DFT results

- SnGe3S8 (C2): PBEsol harmonic average of the effective mass of holes over crystal directions 0.616 m₀, Hill-averaged shear modulus GH 11.72 GPa, polycrystalline Young's modulus (Hill) 29.13 GPa, maximum zone-centre phonon frequency ω_max of the modelled cell 402.5 cm^-1, ΔE_mix vs. I-42d GeS2 and I-42d SnS2 -0.729 meV/atom, Poisson's ratio (Voigt–Reuss–Hill average) 0.243
- ZnNiPtCd (No. 119): PBEsol lowest Γ-point phonon frequency excluding acoustic modes (imaginary reported as negative) 136.7 cm^-1, phonon resistivity ρph perpendicular to c at T = 300 K 6.578 μΩ cm, c-axis electron-phonon resistivity at 300 K 3.301 μΩ cm, electron-phonon coupling strength λ 0.167, electron mean free path at 300 K 21.77 nm
- yttrium monoaluminate (No. 11): HSE06+BSE refractive index at 589 nm including excitonic effects 1.898; vs measured: YAlO3 (Pnma): refractive index = 1.95 (single crystal, at 370 nm, Ce-activated)
- Al4PdNiRu4 (No. 38), -1% [001] uniaxial strain: PBEsol electronic density of states near the Fermi level (within about 0.2 eV) 1.083 states/eV per atom, strain-induced change in total energy 0.500 meV/atom, uniaxial stress (+ tensile, − compressive) -1.303 GPa
- Ga2CS (No. 115): PBEsol bulk elastic modulus 113 GPa
- B2S3 (Cmc21), -0.5% uniaxial strain along [100]: PBEsol strain-induced change in total energy 0.187 meV/atom, uniaxial stress (+ tensile, − compressive) -0.864 GPa
- Pb2Mg4BaSi (No. 123): PBEsol lowest Γ-point phonon frequency excluding acoustic modes (imaginary reported as negative) 35.48 cm^-1
- AlCuRuIr (No. 216): MACE-MPA-0 (machine-learned potential) (remark: without LO-TO splitting) top zone-centre optical mode 283 cm^-1
- Pd8Pt2NbTa (No. 12): r2SCAN lowest Γ-point phonon frequency excluding acoustic modes (imaginary reported as negative) 60.37 cm^-1
- MgGe4O9 (No. 5): r2SCAN lowest Γ-point phonon frequency excluding acoustic modes (imaginary reported as negative) -81.43 cm^-1, orientationally averaged electronic relative permittivity εr,∞ 3.309, zero-frequency electronic refractive index (directional average) 1.819
- CuNiBaSi (No. 187): HSE06 calculated electronic band gap 0.00 eV
- AlGa7N8 (No. 160): r2SCAN formation energy from the elements -0.76 eV atom⁻¹
- Zn2RuGe (No. 194): SevenNet-l3i5 (machine-learned potential) (remark: doubtful: it relaxed to a cell whose proportions differ from the given one's by over 8%) bulk elastic modulus 136 GPa
- AgAlO2 (Pna21), +3% uniaxial strain along [001]: GW (G0W0 from PBEsol) calculated electronic band gap 2.23 eV; vs measured: unstrained AgAlO2 (Pna21): band gap = 2.95 eV (powder)
- CdGePBi (No. 24): PBEsol V/N 27.3 Å^3/atom
- Au2Ni4MnMgN2 (No. 139), -2% biaxial strain parallel to (100): r2SCAN (remark: not the ground state) magnetic moment per atom 0.38 Bohr magnetons per atom
- Sn8AgIn (No. 21): r2SCAN lowest Γ-point phonon frequency excluding acoustic modes (imaginary reported as negative) 11.25 cm^-1
- hexagonal GaTe (P63/mmc): rVV10 lowest Γ-point phonon frequency excluding acoustic modes (imaginary reported as negative) 21.32 cm^-1
- bismuth orthoniobate (No. 36), +2.25% [010] uniaxial strain: PBEsol calculated smallest valence-to-conduction band gap at the same k-point 2.773 eV; vs measured: BiNbO4 (P-1): optical gap = 3.36 eV (at an unstated temperature, by diffuse reflectance, on a polycrystal)
- AlPt2Mg (No. 139): PBEsol formation energy from the elements -0.92 eV atom⁻¹
- delafossite PdCoO2 (R-3m), -1.2% biaxial strain in the (0001) plane: PBEsol+DMFT calculated electronic band gap 0.00 eV; vs measured: unstrained PdCoO2 (R-3m): band gap = 0 eV (a metal, no gap)
- Ca3BaSe4 (No. 123), under 6 GPa pressure: AM05 calculated smallest valence-to-conduction band gap at the same k-point 1.734 eV
- antifluorite dilithium oxide, -1.5% biaxial strain parallel to (110): r2SCAN V/N 7.8 Å^3/atom; vs measured: unstrained Li2O (Fm-3m): volume = 8.18 Å³/atom (diffraction)
- CdHf5 (No. 123): TM electronic density of states near the Fermi level (within about 0.2 eV) 1.126 states/eV per atom